Within DFT-LDA, CsTiO6Cl (P312) (remark: without LO-TO splitting) is found to have a highest phonon wavenumber at q = 0 (without LO–TO splitting) of 762 cm^-1.

TiS (P63/mmc) was studied in DFT (r2SCAN) (remark: without LO-TO splitting), where its highest phonon wavenumber at q = 0 (without LO–TO splitting) equals 346 cm^-1.

Within MACE-MPA-0 (machine-learned potential), HIrS2 (R3m, no. 160) (remark: doubtful: it relaxed to a cell whose proportions differ from the given one's by over 8%; without LO-TO splitting) is found to have a highest phonon wavenumber at q = 0 (without LO–TO splitting) of 2275 cm^-1.

Within r²SCAN+D3(BJ), β-BeO (biaxial ε∥ = +1.5%, (110) plane) (remark: without LO-TO splitting) is found to have a highest phonon wavenumber at q = 0 (without LO–TO splitting) of 982 cm^-1. Experimentally, unstrained BeO (bromellite, P63mc) has a highest zone-centre phonon of 1097 cm⁻¹ (Raman).

Within hybrid DFT (HSE06), CaFeMnGe2 (I-4m2) (remark: without LO-TO splitting) is found to have a highest phonon wavenumber at q = 0 (without LO–TO splitting) of 238 cm^-1.

Ag2Al2SSe3 (C2, no. 5) was studied in DFT-LDA (remark: without LO-TO splitting), where its highest phonon wavenumber at q = 0 (without LO–TO splitting) equals 430 cm^-1.

Within N12, rock-salt SrO (Fm-3m, no. 225) ([001]–[110] shear strain: +1.2%) (remark: without LO-TO splitting) is found to have a highest phonon wavenumber at q = 0 (without LO–TO splitting) of 201 cm^-1. Measurements on unstrained SrO (Fm-3m) find a highest zone-centre phonon of 224.2 cm⁻¹ (TO mode).

Within hybrid DFT (HSE06), Ta2NbWRu2 (Cmmm, no. 65) (at 20 GPa) (remark: without LO-TO splitting) is found to have a highest phonon wavenumber at q = 0 (without LO–TO splitting) of 276 cm^-1.